Computed values

| Formula | Symmetry | Case | measured | Functional | Result |
|---|---|---|---|---|---|
| TiSi4C5 | R3m | neutral C interstitial, 40-atom cell, from the pure elements | - | PET-MAD-S 1.6 (machine-learned potential) | ΔE_f 2.08 eV |
| orthorhombic TaPt3 | #59 | - | a = 4.56, b = 5.538, c = 4.874 Å (diffraction, on the paper's own axes) | r2SCAN | lattice parameter a 4.590 Å; cell length b 5.571 Å; length of lattice vector c 4.894 Å; mass density 20.33 g cm⁻³; average distance from each atom to its closest neighbor 2.779 Å; shortest nearest-neighbor distance 2.774 Å |